{"compound": "Cs2SnI6", "space_group": "Fm-3m", "method": "DFT-PBEsol", "remark": "without LO-TO splitting", "highest phonon wavenumber at q = 0 (without LO–TO splitting) [1/cm]": 157}
{"compound": "WMoNi5Ir", "space_group": "Amm2, no. 38", "method": "DFT-PBEsol", "D(E) averaged from about 0.2 eV below to about 0.2 eV above E_F [states/eV per atom]": 0.790}
{"compound": "rock-salt hafnium nitride", "system": "lattice fixed to that of ScN", "method": "DFT-PBE", "D(E) averaged from about 0.2 eV below to about 0.2 eV above E_F [states/eV per atom]": 0.306, "average Fermi velocity [10⁵ m/s]": 10.79, "Voigt–Reuss–Hill shear modulus [GPa]": 164.8, "Hill Young's modulus E_H [GPa]": 416.8, "elastic stiffness c11 [GPa]": 646.9, "elastic stiffness c12 [GPa]": 118.8, "measured": "unstrained HfN (Fm-3m): C11 679 GPa (295 K, neutron scattering); unstrained HfN (rock salt, Fm-3m): shear modulus 174 GPa, Young's modulus 411 GPa, C12 119 GPa"}
{"compound": "NbPI", "space_group": "P-6m2, no. 187", "method": "PBE+D3(BJ)", "D(E) averaged from about 0.4 eV below to about 0.4 eV above E_F [states/eV per atom]": 0.573}
{"compound": "L10 NiFe", "space_group": "P4/mmm, no. 123", "system": "(110) plane strained biaxially by +3%", "method": "DFT-PBEsol", "net magnetization [μB/atom]": 1.57, "measured": "unstrained Fe0.5Ni0.5 (alloy, Fm-3m): saturation moment per atom 1.56 μB (single crystal, 300 K, disordered, volume magnetization)"}
{"compound": "SnSiC2", "space_group": "R3m, no. 160", "method": "PET-OMAD-S (machine-learned potential)", "Voigt–Reuss–Hill shear modulus [GPa]": 104.6, "Hill Young's modulus E_H [GPa]": 252.5, "elastic stiffness c11 [GPa]": 300.4, "elastic stiffness c12 [GPa]": 93.52, "elastic stiffness c13 [GPa]": 27.61, "elastic stiffness c33 [GPa]": 393.7}
{"compound": "rhombohedral antimony", "system": "(0001) plane strained biaxially by +2%", "method": "PBE+SOC", "remark": "doubtful", "D(E) averaged from about 0.2 eV below to about 0.2 eV above E_F [states/eV per atom]": 0.095}
{"compound": "α-manganese sulfate", "method": "DFT-PBE", "conduction-band effective mass [mₑ]": 1.96}